DFT results

According to GGA-PBEsol, Ba<sub>2</sub>Cd (space group I4/mmm) has an average volume per atom of 43.8 Å³ per atom. Measurements on Ba2Cd (I4/mmm) find a volume of 46.23 Å³/atom (diffraction).

According to MS1, MnSb<sub>2</sub>Yb (space group P4/nmm) (remark: 4f levels left out; 4f moments left out) has a highest spin magnetic moment among all atomic sites of 3.892 μB. Measurements on MnSb2Yb (orthorhombic Pnma) find an ordered moment of 3.17 μB (single crystal, for Mn, single-crystal neutron diffraction).

According to r2SCAN meta-GGA, a film, in (100) orientation, of AgBa<sub>2</sub> (about 12 Å thick, with Cu for the outermost Ag) has a work function φ of 2.57 eV.

At the PET-OMat-S (machine-learned potential) level, AgAu<sub>2</sub>BiCa<sub>4</sub> (space group R-3m) shows an average volume per atom of 26.7 Å³ per atom.

According to GGA-PBEsol, the (100) barium copper sulfur fluoride surface (space group P4/nmm) (16.1 Å film) has a theoretical band gap E<sub>g</sub> of 1.59 eV. As measured, BaCuSF (P4/nmm) has a band gap of 3.2 eV (298 K, bulk, undoped).

According to EAM (force field), Fe<sub>3</sub>Ni<sub>5</sub> (space group Cmmm) has a Debye temperature from elastic wave velocities of 399.0 K.

According to SevenNet-0 (machine-learned potential), a neutral Zr-site vacancy (V<sub>Zr</sub>) (14-fold site) in CuPtZr<sub>4</sub> (space group P4/mmm) (24-atom cell, from the pure elements) has an E<sub>f</sub> of 2.34 eV.

At the HSE06 hybrid DFT level, lanthanum dititanate (space group C2/m) shows a theoretical band gap E<sub>g</sub> of 5.80 eV. Experiment gives La2Ti2O7 (monoclinic perovskite, P21) a band gap of 3.8 eV.

According to HSE06 hybrid DFT, the (100) AuS<sub>2</sub>Tl surface (space group P4/mbm) (7.4 Å film) has an ionization potential of 5.80 eV.

At the GGA-PBEsol level, Al<sub>4</sub>Ca<sub>2</sub>GePd<sub>2</sub>Si (space group Amm2) shows a ΔE<sub>f</sub> of -0.70 eV per atom.

According to HSE06 hybrid DFT, Ge<sub>3</sub>Nb<sub>4</sub>Si<sub>5</sub>Ti<sub>4</sub> (space group Pm) has an average DOS within approximately ±0.4 eV of the Fermi level of 0.382 states/eV per atom.

According to r2SCAN meta-GGA, the (110) Co<sub>2</sub>NbSc surface (space group P4/mmm) (4.3 Å film) (remark: doubtful: it includes the strain energy of another functional's geometry) has an E<sub>surf</sub> of 1.90 J/m².

According to HSE06 hybrid DFT, Y5Ir3 (space group P63/mcm) has an average DOS within approximately ±0.4 eV of the Fermi level of 0.577 states/eV per atom.

At the r2SCAN meta-GGA level, B2 InRh shows an a-axis length of 3.210 angstrom. When InRh (Pm-3m) is measured, a = 3.196 Å.

At the r2SCAN+SOC level, the (001) GaTeY<sub>2</sub> surface (space group Cmcm) (6.2 Å film) (remark: doubtful: it includes the strain energy of another functional's geometry) shows an E<sub>surf</sub> of 1.11 J/m².

According to HSE06 hybrid DFT, Cu<sub>2</sub>Ni<sub>2</sub>PdSc (space group Imm2) has a theoretical band gap E<sub>g</sub> of 0.00 eV.

At the MS-PBEl level, Hf<sub>2</sub>N<sub>2</sub>Se (space group P6<sub>3</sub>/mmc) shows a harmonic average of the effective mass of holes over crystal directions of 0.396 m₀.

According to bond-order (force field), the (100) CdTe<sub>3</sub>Zn<sub>2</sub> surface (space group Cmc2<sub>1</sub>) (19.7 Å film) has an E<sub>surf</sub> of 0.71 J/m².

At the HSE06 hybrid DFT level, a Te-on-S substitution (Te<sub>S</sub>) (next to 2 La and 4 Y) in La<sub>3</sub>S<sub>8</sub>Y<sub>5</sub> (space group R-3m) (1 in 16) shows a substitutional energy of 1.65 eV.

According to HSE06 hybrid DFT, AuAl (space group Pnma) has an average DOS within approximately ±0.4 eV of the Fermi level of 0.202 states/eV per atom.

According to HSE06 hybrid DFT, a neutral Mg-site vacancy (V<sub>Mg</sub>) in HgMgSe<sub>2</sub> (space group Pmn2<sub>1</sub>) (32-atom cell) has a theoretical widest band gap in the vicinity of the Fermi level of 1.398 eV and a theoretical HOMO-LUMO gap of 0.000 eV.

According to HSE06 hybrid DFT, NbW2Mo3 (space group Cmmm) has an average DOS within approximately ±0.2 eV of the Fermi level of 0.370 states/eV per atom.

At the r2SCAN+rVV10 level, a neutral O-site vacancy (V<sub>O</sub>) (next to 1 Co, 1 Fe and 2 Ni) in CoFeNiO<sub>4</sub> (space group Imma) (28-atom cell, from the pure elements) (remark: doubtful: it includes the strain energy of another functional's geometry) shows an E<sub>f</sub> of 5.23 eV.

At the r2SCAN meta-GGA level, AgCu<sub>3</sub>Pd<sub>6</sub>Sr<sub>2</sub> (space group P-6m2) shows a ΔE<sub>f</sub> of -0.38 eV per atom.